First-principles data

GaAg [P6_3/mmc, #194] / the learned potential PET-MAD, at its own relaxed structure and not DFT's / volume after relaxation with a machine learning potential 19.26 Å³/atom / ML-potential energy of formation for structures optimised with the same potential 0.162 eV per atom / MLIP energy above competing phases (MLIP-relaxed structures) 168 meV/atom [experimental value: GaAg (Pm-3m): volume 15.94 Å³/atom (diffraction)]
TiO2 [C2/c], (100) surface / r2SCAN / specific surface energy 0.58 J/m² [experimental value: TiO2 (rutile, P42/mnm): mean surface energy 2.2 J/m² (surface enthalpy)]
Fe8O15H6 [P1, #1] / r2SCAN+U+rVV10 / ΔH_f -1.49 eV per atom
AlV5Ti2 [P4/mmm, #123] / r2SCAN / K_0 130 GPa
Y2BiO5 [P-1] / r2SCAN+rVV10 / ΔH_f -2.89 eV per atom
MgZn4Te5 [R3m] / HSE06+D3 / mean atomic volume 28.4 Å³/atom
B44C3 [P1, #1] / r2SCAN / K_0 223 GPa
Be7Fe6 [R-3m, #166] / r2SCAN / mean atomic volume 9.3 Å³/atom
alpha-Nb2C [Pnma, #62] / r2SCAN / mean atomic volume 14.1 Å³/atom
NiZn4O5 [R3m, #160] / r2SCAN+U / shear modulus G 35 GPa / Young modulus 96 GPa
SrNi3B3 [C2/m] / r2SCAN / ρ 5.41 g/cm3 / energy relative to the most stable decomposition products 77 meV/atom / E_coh 5.22 eV per atom / total DOS at the Fermi energy 0.27 per eV per atom
W4HfC5(01-18) slab [R-3m, #166] / r2SCAN / specific surface energy 2.98 J/m²
Pd3Mn2Mg [P2/m, #10] / r2SCAN / max. atomic moment 4.15 μB / μ_0M_s 0.00 T / Fermi-level spin polarization magnitude 0.00 % / energy advantage of parallel spin alignment over the best alternative arrangement -104 meV per magnetic atom
Al2ZnSrS5 [Pna2_1, #33] / r2SCAN / ΔH_f -1.42 eV per atom
Sc2S5 [P-1] / r2SCAN+rVV10 / ρ 2.59 g/cm3 / energy relative to the most stable decomposition products 79 meV/atom / E_coh 4.90 eV per atom
NaSb2Si2O6N [R32] / r2SCAN / total magnetic moment per atom 0.00 Bohr magnetons per atom
ZrSe4 [P21/m] / r2SCAN+rVV10 / ΔH_f -0.96 eV per atom
AlGeSe [R-3m, #166] / HSE06 / computed E_g 1.38 eV
Rb2FeAl3 [C2/m] / r2SCAN / ρ 2.20 g/cm3 / energy relative to the most stable decomposition products 86 meV/atom / E_coh 2.89 eV per atom / total DOS at the Fermi energy 0.39 per eV per atom
monoclinic AlGaO3 [C2/m, #12] / r2SCAN / ρ 4.80 g/cm3 / E_coh 5.66 eV per atom
Mn5PtAs2 [P21/c] / r2SCAN+rVV10 / computed E_g 0.00 eV
AlFe3NbSc [R3m, #160] / r2SCAN / shear modulus G 77 GPa / Young modulus 193 GPa
Al6Ge [R-3, #148] / r2SCAN / mean atomic volume 16.2 Å³/atom
MoCuS2 [P2_1/c, #14] / r2SCAN+rVV10 / mean atomic volume 16.3 Å³/atom